HSEsol predicts that Se$_{4}$SiSr$_{2}$ [#62] has an atomic volume of 31.1 Å3/atom.
r²SCAN gives Na3Cu2OsO6 [C2/m] an atomic volume of 11.0 Å3/atom.
When Li2MoO4 (R-3) is measured, the volume is 13.49 Å³/atom (150 K, diffraction). r2SCANh predicts that Li$_{2}$MoO$_{4}$ [#82] has an atomic volume of 13.2 Å3/atom.
r²SCAN predicts that Al$_{4}$CaNa [#166] has an atomic volume of 20.8 Å3/atom.
GGA-PBE gives FeS$_{2}$Ti [#164] (no spin) an atomic volume of 13.6 Å3/atom.
r2SCAN+rVV10 gives BeCaSi [#194] an atomic volume of 18.9 Å3/atom.
As measured, In2O5Sr2 (Ima2) has a volume of 15.46 Å³/atom (diffraction). GGA-PBE predicts that brownmillerite-type In$_{2}$O$_{5}$Sr$_{2}$ has an atomic volume of 16.1 Å3/atom.
r2SCAN+rVV10 predicts that Au$_{2}$HgSe$_{4}$Sn [#82] has an atomic volume of 27.8 Å3/atom.
In the lab, Cr2O3 (R-3c) shows a volume of 9.64 Å³/atom (diffraction). r2SCAN+U predicts that Cr2O3 [P21/c] has an atomic volume of 9.6 Å3/atom.
r2SCAN+rVV10 gives Cl$_{2}$CsCu [#166] an atomic volume of 30.8 Å3/atom.
r2SCAN+U predicts that Ca$_{2}$NiO$_{5}$Sr$_{2}$ [#12] has an atomic volume of 14.1 Å3/atom.
r²SCAN gives CSc$_{2}$Se [#166] an atomic volume of 16.3 Å3/atom.
r²SCAN predicts that RuRhAs [P4/nmm] has an atomic volume of 15.4 Å3/atom.
GGA-PBE predicts that EuInRh$_{2}$ [#63] has an atomic volume of 20.5 Å3/atom.
r²SCAN predicts that P$_{2}$Rh$_{2}$Th [#129] has an atomic volume of 16.7 Å3/atom.
r²SCAN gives CsP$_{2}$Rh$_{2}$ [#139] an atomic volume of 22.3 Å3/atom.
r2SCAN+rVV10 gives LiAg2Te [Cmcm] an atomic volume of 21.3 Å3/atom.
In experiments on Na2O2 (P-62m), the volume is 12.48 Å³/atom (diffraction). r²SCAN gives Na$_{2}$O$_{2}$ [#70] an atomic volume of 11.4 Å3/atom.
r²SCAN gives Ta5Ge3C [P63/mcm] an atomic volume of 15.1 Å3/atom.
r2SCAN+rVV10 gives CoMn$_{3}$O$_{8}$Tl [#166] an atomic volume of 14.0 Å3/atom.
r²SCAN predicts that LiPd2GaO6 [C2/c] has an atomic volume of 11.8 Å3/atom.
r²SCAN predicts that CuMnS$_{2}$Tl [#9] has an atomic volume of 21.9 Å3/atom.
Measurements on ISSb (Pnma) find a volume of 29.73 Å³/atom (diffraction). GGA-PBE predicts that ISSb [#62] has an atomic volume of 34.1 Å3/atom.
PBE0 predicts that F$_{6}$TiV [#225] has an atomic volume of 15.1 Å3/atom.